| compound | space group | system | experiment | method | remark | result |
|---|---|---|---|---|---|---|
| hafnium tin oxide (HfSnO₄) | P4̄2₁m, No. 113 | - | - | GGA-PBE | - | theoretical bandgap 2.2 eV |
| calcium manganese nitride (CaMnN₂) | P6₃/mmc, No. 194 | - | - | GGA-PBE | doubtful | N(E) within ~0.2 eV of EF 0.121 states/eV per atom; near-EF spin polarization 29.70 % |
| B1 zirconium mononitride | - | +3% biaxial strain in the (001) plane, other dimensions held | - | MACE-MPA-0 (machine-learned potential) | without LO-TO splitting | highest optical phonon frequency at Γ 391 cm⁻¹ |
| magnesium cadmium zinc selenide (Mg₂CdZn₃Se₆) | P3m1, No. 156 | - | - | mBJ | - | mh* (harmonic average over directions) 0.626 m₀ |
| ruthenium niobium oxide (RuNbO₄) | Cmmm, No. 65 | - | - | HSE | - | maximum local spin moment 0.726 μ_B |
| Re3Mn3In2C2 | P-4m2 | - | - | PET-OMat-S (machine-learned potential) | not the ground state | formation energy from the elements 0.2 eV atom⁻¹ |
| HfO2 | P42/nmc | - | HfO2 (monoclinic, P21/c): band gap = 5.7 eV | GW (G0W0 from LDA) | - | theoretical bandgap 6.5 eV |
| metatelluric acid (H₂TeO₄) | P2₁2₁2₁, No. 19 | - | - | PBEsol+D3(BJ) | - | theoretical lowest direct band-gap energy E_dir 1.749 eV |
| AlB2N3 | Cm | - | - | vdW-DF-cx | - | volume 9 Å³ per atom |
| barium hydride (BaH₂) | Pnma, No. 62 | -2.4% uniaxial strain along [100] | - | GGA-PBEsol | - | lowest Γ-point phonon frequency excluding acoustic modes (imaginary reported as negative) 62.29 cm⁻¹; average electronic part of the relative permittivity 4.682; zero-frequency electronic refractive index (directional average) 2.164 |
| boron nitride (BN) | - | 2D slab, +1.2% uniaxial strain along a shortest lattice vector | - | PET-MAD-S 1.6 (machine-learned potential) | without LO-TO splitting | highest optical phonon frequency at Γ 1217 cm⁻¹ |
| In₂SeS | - | 2D slab | - | GGA-PBEsol | doubtful | valence band maximum below the vacuum level 6.3 eV |
| HfSi₂Ge₃ | I4̄m2, No. 119 | - | - | GGA-PBE | - | N(E) within ~0.2 eV of EF 0.368 states/eV per atom |
| platinum (Pt) | - | - | bulk modulus = 278 GPa | r²SCAN | - | bulk modulus 266 GPa |
| lead aluminum hafnium oxide (PbAl₂HfO₆) | P4/mmm, No. 123 | - | - | MACE-MPA-0 (machine-learned potential) | - | second-order elastic constant C44 116.8 GPa; Poisson's ratio (Hill) 0.249; polycrystalline longitudinal sound velocity 6.022 km/s; isotropic aggregate VS 3.482 km/s; Debye temperature (elastic) 524.9 K |
| titanium monosilicide (TiSi) | Cmmm, No. 65 | - | - | GGA-PBEsol | - | largest Si–ligand distance in the first coordination shell 2.792 Å |